Computed values

Task: estimate the r2SCAN result for orthorhombic Mn3FeSiAs [Pmm2].
Answer: volume 14.2 Å³/atom

Task: estimate the vdW-DF3-opt2 result for orthorhombic TaTcO4Cl4 [Amm2].
Answer: volume 20.6 Å³/atom

Q: What does r2SCAN give for tetragonal Nb2Rh2GaSb [I-42d]?
A: The volume is 18.6 Å³/atom.

Q: What does r²SCAN+D4 give for monoclinic Bi11Sb [Cm]?
A: The volume is 35.6 Å³/atom.

Task: estimate the r²SCAN+U+rVV10 result for monoclinic CrVCl4 [C2/c].
Answer: volume 22.2 Å³/atom

Task: estimate the PBE result for cubic SnF3 [Fm-3m].
Answer: volume 21.3 Å³/atom

As measured, IrS2 (Pnma) has a volume of 16.54 Å³/atom (diffraction).
Task: estimate the r2SCAN result for IrS2 [Fd-3m].
Answer: volume 19.7 Å³/atom

Task: estimate the r2SCAN result for orthorhombic ZrPdSi [Pnma].
Answer: volume 16.4 Å³/atom

In experiments on BiAuBr6 (P-1), the volume is 31.30 Å³/atom (diffraction).
Q: What does r²SCAN+rVV10 give for tetragonal BiAuBr6 [P4_2/m]?
A: The volume is 30.9 Å³/atom.

Task: estimate the PBE result for Cs2BaI4 [Fd-3m].
Answer: volume 67.2 Å³/atom

Experimentally, CeAs (Fm-3m) has a volume of 27.82 Å³/atom (diffraction).
Q: What does r²SCAN+U give for rock salt CeAs?
A: The volume is 28.7 Å³/atom.

Q: What does r2SCAN give for L12 NbCo3 (spin-restricted)?
A: The volume is 11.7 Å³/atom.

Task: estimate the r²SCAN+U result for monoclinic ScCrF5 [C2/c].
Answer: volume 14.8 Å³/atom

Q: What does r2SCAN give for cubic V3Al [Pm-3m]?
A: The volume is 13.8 Å³/atom.

Task: estimate the r2SCAN result for CsTl2F7 [I4/mmm].
Answer: volume 15.8 Å³/atom

Task: estimate the r²SCAN+U result for orthorhombic CrGeO4 [Pmn2_1].
Answer: volume 9.4 Å³/atom